r2SCAN-L predicts that tetragonal SrTiNiAs2 [I-4m2] has a V/N of 20.4 Å³ per atom.

DFT-PBEsol predicts that CuSiAsSe [R3m] has a V/N of 20.4 Å³ per atom.

DFT (LDA) gives tetragonal MgRhCu2 [I4/mmm] a V/N of 12.8 Å³ per atom.

DFT (LDA) predicts that rhombohedral In3GaPAs3 [R3m] has a V/N of 25.5 Å³ per atom.

MACE-MPA-0 (machine-learned potential) gives Li4SO3H4 [Pm] a V/N of 9.9 Å³ per atom.

Measurements on unstrained GaN (P63mc) find a volume of 11.52 Å³/atom (diffraction). PET-OMat-S (machine-learned potential) gives wurtzite GaN [P63mc] (-2.4% uniaxial strain along [1-100]) a V/N of 11.6 Å³ per atom.

BEEF-vdW predicts that tetragonal TiNbGa2As2 [P4mm] has a V/N of 17.3 Å³ per atom.

Experiment gives YAlO3 (P63/mmc) a volume of 12.34 Å³/atom (diffraction). DFT (r2SCAN) predicts that orthorhombic yttrium orthoaluminate (YAlO3) [Imma] has a V/N of 10.1 Å³ per atom.

r2SCAN+SOC predicts that HfPdCuGe2 [I-4m2] has a V/N of 15.9 Å³ per atom.

HISS predicts that rhombohedral NaZr2BiTe2 [R-3m] has a V/N of 27.7 Å³ per atom.

mBEEF predicts that hexagonal Ba2Zn2SiSn [P-6m2] has a V/N of 29.9 Å³ per atom.

BEEF-vdW gives trigonal In2PSb [P3m1] a V/N of 31.9 Å³ per atom.

r2SCAN+D4 gives rhombohedral CdHgZn5O7 [R3m] a V/N of 12.9 Å³ per atom.

PET-MAD-S 1.6+D3(BJ) (machine-learned potential) predicts that rhombohedral Ag2ZrCl6 [R-3] (+2% biaxial strain in the (0001) plane) has a V/N of 25.0 Å³ per atom.

DFT-PBEsol predicts that tetragonal MnCo [P4/mmm] has a V/N of 10.1 Å³ per atom.

BLYP gives orthorhombic lanthanum yttrium sulfide (LaYS3) [Cmcm] a V/N of 25.8 Å³ per atom.

PET-OMAD-S (machine-learned potential) predicts that tetragonal LaPdZnPb2 [I-4m2] has a V/N of 24.1 Å³ per atom.

AM05 gives tetragonal Pd2AuIn [P4/mmm] a V/N of 16.3 Å³ per atom.

hybrid DFT (HSE06) predicts that tetragonal TiAuAl2 [P4/mmm] has a V/N of 15.7 Å³ per atom.

DFT (r2SCAN) predicts that SiSn [Cm] has a V/N of 26.9 Å³ per atom.

DFT (r2SCAN) predicts that monoclinic In2Ga2AlAs2Sb3 [Cm] has a V/N of 28.6 Å³ per atom.

In experiments on unstrained WB (I41/amd), the volume is 10.27 Å³/atom (diffraction). hybrid DFT (HSE06) gives orthorhombic tungsten monoboride (+2.4% uniaxial strain along [010]) a V/N of 10.4 Å³ per atom.

DFT-PBEsol gives Nb4TaTi3Si4 [C2/m] a V/N of 15.6 Å³ per atom.

DFT-PBEsol predicts that rhombohedral Hg7Se6Te [R3m] has a V/N of 29.6 Å³ per atom.

PET-MAD-S 1.6 (machine-learned potential) gives rhombohedral B4PBiSb2 [R3m] a V/N of 17.0 Å³ per atom.

DFT (LDA) gives tetragonal Cd4SnSe5 [I4/mmm] (-1% uniaxial strain along [110]) a V/N of 22.5 Å³ per atom.

DFT (LDA) predicts that zincblende magnesium selenide has a V/N of 25.3 Å³ per atom.

DFT (r2SCAN) gives rhombohedral CdPb3SeTe3 [R3m] a V/N of 31.7 Å³ per atom.

MACE-MPA-0 (machine-learned potential) gives cubic Nb3AuN [Pm-3m] a V/N of 15.4 Å³ per atom.

rev-vdW-DF2 predicts that tetragonal Hf4PbGeAs6 [I-42m] has a V/N of 20.2 Å³ per atom.

DFT (r2SCAN) predicts that orthorhombic Li2PbSe3 [Imm2] has a V/N of 26.5 Å³ per atom.

SevenNet-0 (machine-learned potential) predicts that trigonal LaAgSeS [P3m1] has a V/N of 27.7 Å³ per atom.